Computed values

compound & symmetry & system & experimental value & theory & remark & result \\
\hline
FK$_2$Te$_2$Y & Cmmm & - & - & MACE-MPA-0 (machine-learned potential) & - & atomic volume 32.5 Å3/atom \\
BaSe3 & P-421m & +0.75% biaxial strain in the (001) plane & unstrained BaSe3 (P-421m): smallest direct gap = 1.7 eV (powder, optical absorption edge) & HSE06@PBE & - & theoretical minimum direct band gap 1.908 eV \\
NbO$_6$PbSc$_2$ & R32 & - & - & MS2 & - & mean density of states in a window of roughly ±0.2 eV centred on E$_F$ 0.463 states/eV per atom \\
GaNbSe4 & P2/m & - & - & PBE+D3(BJ) & - & a-axis length 5.804 Å; b-axis length 3.506 Å; c 6.513 Å; crystal density 5.997 g/cm³; nearest-neighbor distance averaged over all atoms 2.557 Å; conventional unit-cell parameter β 91.31 ° \\
wurtzite SiGe & P63mc & -1.2% uniaxial strain along [11-20] & Si0.5Ge0.5 (alloy, amorphous): optical gap = 1.43 eV (film, hydrogenated a-Si,Ge:H, about 50 at.% Ge, magnetron sputtered, Tauc plot) & GFN1-xTB (tight binding) & - & theoretical E$_g$ 0.37 eV \\
Co$_9$NbTa$_2$ & P-3m1 & ε_[11-20] = +1.5%, uniaxial & - & r2SCAN meta-GGA & - & a-axis length 5.095 Å; c 6.221 Å; crystal density 11.59 g/cm³; nearest-neighbor distance averaged over all atoms 2.543 Å; minimum distance from Nb to its nearest neighbors 2.543 Å; maximum distance from Nb to its first-shell neighbors 2.585 Å \\
IIn$_2$Sb & P6$_3$mc & biaxially strained by +2% in the (0001) plane, cell otherwise fixed & - & PET-OMat-S+D3(BJ) (machine-learned potential) & - & E$_{strain}$ 4.622 meV/atom; half-trace of the in-plane stress tensor (compression negative) 0.893 GPa \\
MgS$_2$Se$_2$Zn$_3$ & P3m1 & at a pressure of 2 GPa & - & HSE06@PBE & - & theoretical minimum direct band gap 2.986 eV \\
BLaNNi & P4/nmm & biaxially strained by +2.4% in the (110) plane, cell otherwise fixed & - & r2SCAN meta-GGA & - & mean density of states in a window of roughly ±0.2 eV centred on E$_F$ 0.456 states/eV per atom; E$_{strain}$ 15.83 meV/atom; half-trace of the in-plane stress tensor (compression negative) 7.657 GPa \\
BiScO3 & R3m & on the lattice of BiRuO3 & - & r2SCAN meta-GGA & - & theoretical E$_g$ 3.04 eV \\
Sc2O3 & R-3c & - & - & DFT (PBEsol) & - & energy relative to the Pna21 phase -54.84 meV/atom \\
Ba$_2$BiO$_6$Ta & Amm2 & - & - & DFT (PBEsol) & - & formation energy from the elements -2.53 eV/atom \\
Pb2ZrTiO6 & Amm2 & +2.25% biaxial strain in the (001) plane, other dimensions held & - & DFT (PBEsol) & - & nearest-neighbor distance averaged over all atoms 2.048 Å; minimum distance from Pb to its nearest neighbors 2.421 Å; maximum distance from Pb to its first-shell neighbors 3.075 Å \\
HfTaC2 & C2/m & P4/mmm order & - & r2SCAN meta-GGA & - & mean density of states in a window of roughly ±0.4 eV centred on E$_F$ 0.252 states/eV per atom; configurational energy (Cm ordering taken as zero) 14.00 meV/atom \\
BP & R-3m & - & BP (F-43m): bulk modulus = 172 GPa & PET-MAD-S 1.6+D3(BJ) (machine-learned potential) & - & compression modulus 168 GPa \\
K$_3$O$_{12}$W$_4$ & Im-3m & - & - & DFT (PBEsol) & without LO-TO splitting & ω$_{max}$(Γ) 814 1/cm \\